Within DFT (PBE), tetragonal ordered LiZn0.5Cd0.5As (P-4m2) is found to have a compression modulus of 51 GPa.
Hf3Zr3N6S2O (Cm) was studied in MACE-MPA-0+D3(BJ) (machine-learned potential), where its compression modulus equals 168 GPa.
Within PET-OMat-S (machine-learned potential), rhombohedral ordered Rb0.5K0.5Tl2Bi (R-3m) is found to have a compression modulus of 22 GPa.
triclinic ordered Zr0.5Ti0.5SiN2O (P1) was studied in DFT (PBEsol), where its compression modulus equals 111 GPa.
Within DFT (PBEsol), m-lanthanum niobate is found to have a compression modulus of 127 GPa. When it is measured, the bulk modulus is 111 GPa (high-pressure study to 3.3 GPa).
Within SevenNet-l3i5 (machine-learned potential), orthorhombic AuSn2Sb2 (Aea2) (remark: doubtful: the cell is unstable against strain in DFT) is found to have a compression modulus of 56 GPa.
Within MACE-MPA-0+D3(BJ) (machine-learned potential), monoclinic ordered BiSbS1.5Te0.5Se (Pm) is found to have a compression modulus of 37 GPa.
Within PET-OMAD-S (machine-learned potential), Al4PSbAs2 (Pm) is found to have a compression modulus of 65 GPa.
Rb2PbSnCl6 (P4/m) was studied in PET-OMat-S (machine-learned potential), where its compression modulus equals 21 GPa.
orthorhombic Ca2PbO4 (calcium plumbate) (Pbam) was studied in DFT (PBE), where its compression modulus equals 104 GPa.
Within DFT (PBE), Ta3Nb (Fm-3m) is found to have a compression modulus of 192 GPa.
Within PET-OMAD-S (machine-learned potential), Cd2Sn2As3P (C2) is found to have a compression modulus of 55 GPa.
Within DFT (PBEsol), In3Ga3Sb5As (Cm) is found to have a compression modulus of 48 GPa.
Within PET-OMat-S (machine-learned potential), cubic NiPdAl4O8 (F-43m) is found to have a compression modulus of 180 GPa.
Within PBE+D3(BJ), P2Se3 (C2/m) is found to have a compression modulus of 31 GPa.
monoclinic Sb2AsNF (C2/m) was studied in PET-MAD-S 1.6 (machine-learned potential), where its compression modulus equals 23 GPa.
orthorhombic CsRb3K2Br6 (Cmmm) was studied in SevenNet-l3i5 (machine-learned potential), where its compression modulus equals 14 GPa.
CdHg2ZnS4 (Amm2) was studied in DFT (PBEsol), where its compression modulus equals 64 GPa.
cadmium gallate spinel was studied in DFT (PBE), where its compression modulus equals 155 GPa.
orthorhombic ordered Ga0.75Al0.25P0.75Sb0.25 (Pmm2) was studied in PET-OMat-S (machine-learned potential), where its compression modulus equals 66 GPa.
monoclinic Ga3As2Bi (Cm) was studied in PET-MAD-S 1.6 (machine-learned potential), where its compression modulus equals 54 GPa.
Within PET-OMat-S (machine-learned potential), monoclinic ordered Sn0.25Ge0.75Se0.5Te0.5 (Cm) is found to have a compression modulus of 31 GPa.
Within PET-OMat-S+D3(BJ) (machine-learned potential), orthorhombic ordered Sc0.5In0.5N (Pmm2) is found to have a compression modulus of 184 GPa.
cubic Co3Au (Pm-3m) was studied in EAM (force field), where its compression modulus equals 174 GPa.
HfZrGeSiO8 (I-4) was studied in DFT (PBE), where its compression modulus equals 215 GPa.
Within SevenNet-l3i5 (machine-learned potential), tetragonal HfCoNiSi2 (I-4m2) is found to have a compression modulus of 200 GPa.
rhombohedral ordered Al0.25In0.75Sb0.25As0.75 (R3m) was studied in MACE-MPA-0 (machine-learned potential), where its compression modulus equals 52 GPa.
Within PET-MAD-S 1.6+D3(BJ) (machine-learned potential), monoclinic Hf4PtS8Se2 (Cm) is found to have a compression modulus of 34 GPa.
Within PET-OMAD-S (machine-learned potential), trigonal TiMoC (P3m1) (remark: doubtful: the cell is unstable against strain in DFT) is found to have a compression modulus of 212 GPa.
Within PET-OMat-S (machine-learned potential), orthorhombic ordered Zr0.5Ti0.5Si (Pmc2_1) is found to have a compression modulus of 140 GPa.
trigonal SnSi5C6 (P3m1) was studied in GFN1-xTB (tight binding), where its compression modulus equals 200 GPa.
monoclinic In2Ga3AlSb2As4 (Cm) was studied in MACE-MPA-0+D3(BJ) (machine-learned potential), where its compression modulus equals 59 GPa.